DFT results

formula; space group; case; functional; remark; result; experimental value
Sn2PtS6; -; neutral tin-on-sulfur antisite defect (SnS) (next to 3 Sn) in a sheet, 27-atom cell; HSE12; -; "calculated widest gap near the Fermi level 1.134 eV; calculated gap between filled and empty levels 1.134 eV"; -
tetragonal Mg2AgInSe4; No. 121; gold dopant on a magnesium site (AuMg), 6.25% Au; HSE06; -; "calculated widest gap near the Fermi level 1.192 eV; net spin moment of the cell 1 μB; largest spin moment on one atom 0.239 μB"; -
trigonal CsScCdBr6; No. 149; -; MS2; -; "calculated widest gap near the Fermi level 3.425 eV; calculated gap between filled and empty levels 3.425 eV"; -
rhombohedral BiRhF6; No. 148; platinum dopant on a rhodium site (PtRh), 1 in 4; r²SCAN; -; "calculated widest gap near the Fermi level 0.961 eV; calculated gap between filled and empty levels 0.961 eV"; -
hexagonal FrCoF3; No. 194; copper dopant on a cobalt site (CuCo), 1 in 6; r2SCAN+rVV10; doubtful: the run may have ended in a false, metastable or unconverged electronic or spin state; "calculated widest gap near the Fermi level 1.150 eV; calculated gap between filled and empty levels 0.000 eV"; -
rhombohedral magnesium carbodiimide; No. 166; antimony dopant on a carbon site (SbC), 1 in 8; HSEsol; -; "calculated widest gap near the Fermi level 1.280 eV; calculated gap between filled and empty levels 1.280 eV; net spin moment of the cell 1 μB; largest spin moment on one atom 0.230 μB"; -
monoclinic SnGe2SiSe8; No. 3; aluminum dopant on a germanium site (AlGe) (site 2 of 2), 1 in 8; DD-r2SCANH; doubtful: the k-mesh, or the interpolation on it, may be too coarse; calculated widest gap near the Fermi level 2.300 eV; -
orthorhombic Ag2BiO3; No. 34; gold dopant on a silver site (AuAg) (3-fold site), 1 in 8; HSE06; doubtful; calculated widest gap near the Fermi level 2.082 eV; Ag2BiO3 (Pnn2): optical gap 1.25 eV (roughly, at an unstated temperature, by spectroscopic ellipsometry, on a polycrystal)